First-principles data

Formula; Space group; System; Method; Remark; Result; experiment
(100) Cu3 Pd8 surface; C2/m, no. 12; 8.3 Å thick; HSE06; -; calculated energy band gap 0.00 eV; -
Cu3 O4 Sr1; Pm-3n, no. 223; -; PBEsol+DMFT; -; "largest long-lived d-shell local moment in the paramagnetic state 0.822 μ_B; maximum instantaneous local moment of a d shell 0.933 μ_B"; -
Co1 Ga2 Sc4 Zn1; R-3m, no. 166; Cd_Zn center, 1 in every 4 substituted; HSE06; -; "density of states N(E) averaged over approximately EF ± 0.4 eV 0.357 states/eV per atom; near-EF spin polarization 0.23 %; net spin magnetization integrated over the cell 2.962 μ_B; maximum site-projected spin moment 1.884 μ_B"; -
4Hb-tantalum disulfide; P6₃/mmc, no. 194; two-dimensional crystal, 3-layer slab; HSE06+D3(BJ); -; E_vac − EF 5.13 eV; TaS2 (P-3m1): work function 5.2 eV
(010) As2 Ga5 P3 surface; Cm, no. 8; 7.8 Å thick; PBEsol; -; surface energy σ 0.78 J/m2; -
Bi1 Sb1 Sn1 Te4; -; Sn_Sb⁰ center in a sheet, simulation box of 28 atoms; PBEsol; doubtful: the moment doesn't fit the electron count, so bands are partly filled on this k-mesh; "net spin magnetization integrated over the cell 0.764 μ_B; maximum site-projected spin moment 0.088 μ_B"; -
In3 N2 P1; R3, no. 146; Vac_P⁰ center (site 1 of 2), simulation box of 24 atoms; r²SCAN; -; "mean outward relaxation of the nearest neighbours around the defect -0.263 angstrom; maximum host-atom displacement Δr_max 0.326 angstrom"; -
Fe1 Hf5 Mn4; P4/mmm, no. 123; -; r²SCAN; -; magnetic moment 0.99 Bohr magnetons per atom; -
(100) triuranium octoxide surface; Cmmm, no. 65; 6.9 Å thick; r²SCAN; -; conduction band minimum below the vacuum level 4.84 eV; -
Nb1 Rh1; P4/mmm, no. 123; Mn_Nb center, 1 in every 16 substituted; r2SCAN+rVV10; -; density of states N(E) averaged over approximately EF ± 0.4 eV 0.729 states/eV per atom; -
Ru4 Ti5 W1; P4/mmm, no. 123; -; r²SCAN; -; enthalpy of formation -0.67 eV atom⁻¹; -
chalcopyrite silver indium telluride; -; -; HSE06; -; "unit-cell parameter a 6.533 angstrom; lattice parameter c 12.82 angstrom"; a = 6.42, c = 12.59 Å (chalcopyrite, 298 K)
Cd3 Hg4 Mg1 Te8; Pmm2, no. 25; Fᵢ⁰ center, supercell size: 32 atoms, reference: pure elements; LDA; doubtful: it includes the strain energy of another functional's geometry; energy of formation -2.24 eV; -
UPt5; F-43m; -; r2SCAN-L; -; magnetic moment 0.12 Bohr magnetons per atom; -
Mo2 Re1 S8 V1; Imm2, no. 44; -; HSE06+D3(BJ); -; calculated energy band gap 1.03 eV; -
Cr3Co; Cmcm; -; PBEsol; doubtful; lowest ω_opt(Γ) (< 0 if imaginary) 171.8 1/cm; -
(11-20) Ba1 I1 O6 Rh1 surface; P312, no. 149; 7.9 Å thick; mBEEF; -; IP 5.91 eV; -
Ba2 Mg1 Si4 Zn3; P-4m2, no. 115; Pb_Si center (site 1 of 3), doped with 25% lead; HSE06; -; density of states N(E) averaged over approximately EF ± 0.4 eV 0.139 states/eV per atom; -
(110) Cu1 In1 Nb1 Rh1 surface; F-43m, no. 216; 4.4 Å thick; PBEsol; -; E_vac − EF 4.41 eV; -
S2 Se8 Sn5; C2/m, no. 12; two-dimensional crystal, layer number N = 1; r2SCAN+D3(BJ); doubtful; conduction-band effective mass 0.33 m_0; -
(001) Ag1 Ba1 I3 surface; C2/m, no. 12; 15.2 Å thick; rMS-RPBEl; -; conduction band minimum below the vacuum level 2.15 eV; -
Al1 Cs1 Te3; P2₁/c, no. 14; Arᵢ⁰ center, simulation box of 40 atoms; M08-SO; -; "calculated width of the largest electronic gap close to EF 4.092 eV; calculated electronic gap between occupied and empty levels 4.092 eV"; -
A15 tungsten; -; Pb_W center (12-fold site), 1 in every 32 substituted; r2SCAN+SOC; doubtful: it includes the strain energy of another functional's geometry; substitutional energy 3.33 eV; -
Rh2O3(II)-type ferric oxide; -; C_O center (site 1 of 2), 1 in every 24 substituted; HSE06; -; maximum site-projected spin moment 4.145 μ_B; -
TaNbW2Co12; Pmm2; neutral W vacancy (site 2 of 2), 32-atom cell; TM; -; "density of states N(E) averaged over approximately EF ± 0.4 eV 0.936 states/eV per atom; near-EF spin polarization -34.24 %; net spin magnetization integrated over the cell 16.8 μ_B; maximum site-projected spin moment 1.219 μ_B"; -
(100) Al3 Mo1 Ti2 surface; Cmmm, no. 65; 8.1 Å thick; r2SCAN+SOC; doubtful: it includes the strain energy of another functional's geometry; surface energy σ 1.78 J/m2; -
(11-20) lead sulfide surface; P6₃/mmc, no. 194; 8.1 Å thick; HSE06; -; calculated Eg^dir 1.633 eV; bulk PbS (rocksalt, Fm-3m): smallest direct gap 0.41 eV (300 K)
(100) Ba1 Ge2 Pd1 Si1 surface; I4mm, no. 107; 4.5 Å thick; r2SCAN+SOC; -; E_vac − EF 3.54 eV; -
Fe2CoNi3; Cmmm; (100) surface, 3.5 Å film; HSE06; doubtful: it includes the strain energy of another functional's geometry; surface energy σ 2.06 J/m2; -
Al1 Hf2 Pt2 Sb1; Fdd2, no. 43; Hf_Pt⁰ center, supercell size: 24 atoms, reference: pure elements; SevenNet-0 (machine-learned potential); -; energy of formation 4.47 eV; -
TaNiSi; R-3m; Al substituting for Si, 1 in 8; PBEsol; -; substitutional energy 0.32 eV; -
I5 K1 Sn2; Fmmm, no. 69; Ag_Sn center, 1 in every 8 substituted; r²SCAN; -; "unit-cell parameter a 12.49 angstrom; cell length b 13.08 angstrom; lattice parameter c 15.86 angstrom; average distance from the dopant site to its 8 nearest neighbors 3.418 angstrom; relative variation of the volume per atom 0.733 %"; -